Computed values

Within optB88-vdW, MgHgHF3 (Cmcm) is found to have a volume per atom of 13.1 A^3/atom.

Within EAM (force field), TiTaMoAl (F-43m) is found to have a volume per atom of 17.5 A^3/atom.

Sr2BiTaO6 (Pmm2) (at 8 GPa) was studied in PBEsol (remark: doubtful), where its direction-averaged hole mass mh (harmonic mean) equals 1.285 m_e.

Within PET-OMAD-S (machine-learned potential), HfTi2VSi4 (Pmm2) is found to have a volume per atom of 14.8 A^3/atom.

Within mBJ, BaCaHf2O6 (I4mm) is found to have an average electron effective mass of 0.74 m_e.

Within PBE, MgCuW2O8 (P2) (remark: doubtful: it includes the strain energy of another functional's geometry) is found to have a formation enthalpy of -2.08 eV atom⁻¹.

AgPt3Au2 (C2) (+1.6% biaxial strain in the (001) plane) was studied in r2SCAN, where its calculated E_gap equals 0.00 eV.

Within PBE, Co2GaAl (P4/mmm) (-1% biaxial strain in the (110) plane) (remark: without LO-TO splitting) is found to have a highest phonon wavenumber at q = 0 (without LO–TO splitting) of 365 cm-1.

wurtzite ZnSe (P63mc) (+2.4% biaxial strain in the (10-10) plane) was studied in LDA, where its lowest Γ-point phonon frequency excluding acoustic modes (imaginary reported as negative) equals 55.75 cm-1.

Within PBEsol, chalcopyrite CuGaS2 is found to have a B0 of 89 GPa. As measured, CuGaS2 (I-42d) has a bulk modulus of 94 GPa (chalcopyrite).

BiSb3Te6 (Pm) (-1% uniaxial strain along [010]) was studied in PBE+D3(BJ) (remark: doubtful: the gap is so narrow that the bands may be crossed or inverted), where its calculated minimum direct band gap equals 0.034 eV. Experimentally, unstrained BiSb3Te6 (alloy, R-3m) has a band gap of 0.17 eV (FTIR absorption edge).

In2AlAsSb2 (P3m1) was studied in PBEsol, where its unit cell dimension a equals 4.427 angstrom, its lattice constant c equals 10.82 angstrom, its ρ_calc equals 5.202 g/cm³ and its average nearest-neighbor distance ⟨dNN⟩ equals 2.638 angstrom.

Within SevenNet-0 (machine-learned potential), WVO4 (Pnc2) is found to have a volume per atom of 11.5 A^3/atom.

Within PBE+D3, NaLaAsI (P4/mmm) is found to have a volume per atom of 30.5 A^3/atom.

Within rev-vdW-DF2, a sheet of WMo2SnTe8 (+1.5% uniaxial strain in its plane, at right angles to a shortest lattice vector) (remark: doubtful) is found to have a WF of 4.66 eV.

Ta3VN4O4 (Cm) (-3% uniaxial strain along [010]) was studied in SevenNet-l3i5+D3(BJ) (machine-learned potential), where its volume per atom equals 13.1 A^3/atom.